Computed values

Formula; Symmetry; System; Theory; Remark; Resistivity ρ at 300 K [μΩ-cm]; experiment
PdAgCu; #156; -; r2SCAN; -; 3.5; -
ordered W0.375Mo0.625; #99; constrained to the Ta3Mo5 lattice; PBEsol; -; 7.4; -
VMoP2; #164; -; PBEsol; -; 19.0; -
delafossite PtCoO2; -; +1.5% [1-100]/[11-20] shear strain; r2SCAN; -; 3.5; unstrained PtCoO2 (delafossite, R-3m): resistivity = 2.1 μΩ cm (single crystal, in the basal plane, 295 K, four-probe a.c. transport)
ScRhAu2; #139; -; r2SCAN; -; 15.9; -
NbIrP; #189; constrained to the ZrIrP lattice; r2SCAN; doubtful; 223.0; -
TiVW6; #123; -; PBEsol; -; 4.5; -
CuAl2-type Ta2Ni; -; -; PBEsol; -; 45.6; -